DFT results

Crystal & Space group & System & Theory & Remark & Result & measured \\
\hline
Co2GeSi & P21 & (001) surface, 13.5 Å film & AM05 & - & computed electronic band gap 0.00 eV & - \\
spinel Sn3N4 & - & In-on-Sn substitution (In_Sn) (4-fold site), 1 in every 12 substituted & revPBE & - & highest spin magnetic moment among all atomic sites 0.053 Bohr magnetons & - \\
ZrSSe & R3m, no. 160 & - & LDA (VWN) & - & computed electronic band gap 0.00 eV & ZrSSe (alloy, P-3m1): band gap = 1.32 eV (optical absorption) \\
Co2Pd & P-3m1, no. 164 & - & LDA & - & a 2.568 Å; lattice constant c 6.143 Å; density ρ 10.62 g/cm3; mean nearest-neighbour distance 2.434 Å; shortest interatomic distance d_min 2.367 Å & - \\
ordered SnS0.5Se0.5 & Pmn21, no. 31 & (100) surface plane, 6.2 Å thick layer & RPBE & doubtful: it includes the strain energy of another functional's geometry & surface energy per unit area 0.22 J/m² & - \\
ordered Mg0.4Cd0.2Hg0.4S0.4Te0.6 & Cm, no. 8 & (010) surface plane, 8.7 Å thick layer & r2SCAN & - & CBM depth below vacuum 3.78 eV & - \\
PtNiSi2 & Pmc21, no. 26 & neutral Si vacancy (V_Si) (next to 4 Ni, 2 Pt and 2 Si), 32-atom supercell, referenced to the pure elements & r2SCAN & - & defect formation enthalpy ΔH_f 1.22 eV & - \\
TiV3O8 & Cmmm, no. 65 & neutral Ti-on-vanadium antisite (Ti_V) (site 1 of 2), supercell of 24 atoms & PBEsol & - & mean density of states in a window of roughly ±0.4 eV centred on E_F 0.405 states/eV per atom; spin polarization ratio near the Fermi energy 75.38 %; net spin magnetization integrated over the cell 5 Bohr magnetons; highest spin magnetic moment among all atomic sites 0.788 Bohr magnetons & - \\
Bi2SO5 & Aem2, no. 39 & - & MACE-MPA-0+D3(BJ) (machine-learned potential) & - & formation energy -1.53 eV/atom & - \\
L12 PtNi3 & - & (111) surface plane, 10.6 Å thick layer & r2SCAN & - & net magnetic moment μ 0.78 μB per atom & - \\
Cr3Se4 & C2/m, no. 12 & (001) surface plane, 16.8 Å thick layer & PBEsol & - & mean nearest-neighbour distance 2.455 Å; film thickness measured between the outermost atomic centers 16.04 Å; shortest interatomic distance d_min 2.343 Å & - \\
half-Heusler ScAuSn & F-43m & (110) surface, 6.8 Å film & PBEsol & - & mean nearest-neighbour distance 2.757 Å; film thickness measured between the outermost atomic centers 5.024 Å; shortest interatomic distance d_min 2.688 Å & - \\
C49 TiSi2 & Cmcm & (001) surface, 3.6 Å film & PBE & - & vacuum work function 4.32 eV & TiSi2 (Fddd): work function = 4 eV \\
KCl & - & (001) surface plane, 15.6 Å thick layer & PBEsol & - & surface energy per unit area 0.13 J/m² & surface energy = 0.11 J/m² ((001) face, extrapolated to 0 K, cleavage or contact angle) \\
CrFeAs & P4/nmm, no. 129 & (100) surface plane, 8.9 Å thick layer & PBEsol & doubtful & surface energy per unit area 2.14 J/m² & - \\
Bi3SbTe6 & Cm, no. 8 & sheet, 1-layer & LDA & - & ionisation energy 5.46 eV & - \\
ordered Sc0.6Al0.1Ga0.3N & Amm2, no. 38 & - & r2SCAN & - & electron effective mass 0.29 mₑ & - \\
NiSi & - & (100) film, around 8 Å in thickness & LDA & - & mean density of states in a window of roughly ±0.2 eV centred on E_F 0.520 states/eV per atom & - \\
ordered Ge1.5Si1.5N4 & Pm, no. 6 & neutral Si vacancy (V_Si) (site 3 of 3), supercell of 28 atoms & r2SCAN & - & mean outward relaxation of the nearest neighbours around the defect 0.175 Å; maximum host-atom displacement 0.293 Å & - \\
CsPbBr3 & I4/mcm, no. 140 & (100) surface plane, 12.2 Å thick layer & PBEsol & - & CBM depth below vacuum 3.64 eV & - \\
β-Ga2O3 & - & - & revPBE+D3(BJ) & - & formation energy -1.84 eV/atom & formation enthalpy = -260.3 kcal/mol (β, 298 K) \\
CaPbS2 & R-3m, no. 166 & - & PBEsol & - & m_h* (harmonic average over directions) 0.311 mₑ & - \\
CuPt-ordered In0.5Ga0.5As & R3m, no. 160 & (11-20) surface plane, 6.2 Å thick layer & HSE06 & - & computed min. direct gap 1.225 eV & In0.5Ga0.5As (alloy, F-43m): band gap = 0.72 eV (polycrystal, 300 K, direct, n = 5e16 to 2.5e18 cm-3, photoconductivity) \\
Mo3Ru3Co & R3m, no. 160 & - & PET-OMat-S (machine-learned potential) & - & atomic volume 14.3 Å³/atom & - \\
ZrNCl & R-3m & - & LDA & - & atomic volume 16.6 Å³/atom & volume = 17.29 Å³/atom (diffraction) \\
MgZn3Se4 & P-43m & - & PW91 & doubtful: it includes the strain energy of another functional's geometry & enthalpy of mixing ΔH_mix from the F-43m end members ZnSe and MgSe 10.75 meV/atom & - \\
PtNiAl2 & I4/mmm, no. 139 & (100) surface plane, 10.4 Å thick layer & r2SCAN & - & surface energy per unit area 1.46 J/m² & - \\
ZrTi2N3 & P-3m1, no. 164 & Mo-on-Ti substitution (Mo_Ti), 1 in every 8 substituted & PBE & - & mean density of states in a window of roughly ±0.4 eV centred on E_F 0.400 states/eV per atom & - \\
InTe & P63/mmc, no. 194 & sheet, layer count 2 & HSE06@PBE & - & CBM depth below vacuum 3.88 eV & - \\
layered LiMoO2 & R-3m, no. 166 & - & PBE & doubtful: it includes the strain energy of another functional's geometry & formation energy -1.86 eV/atom & - \\
In3Ga2P3As2 & Cm & neutral As-on-In antisite (next to 1 As and 3 P), 30-atom cell & PBE & - & mean outward relaxation of the nearest neighbours around the defect -0.011 Å; maximum host-atom displacement 0.078 Å & - \\
Li3Au & Fm-3m, no. 225 & neutral Au-on-Li antisite (Au_Li) (next to 4 Au and 4 Li), 32-atom simulation cell, Au-rich chemical potentials & PBEsol & doubtful & defect formation enthalpy ΔH_f -1.07 eV & - \\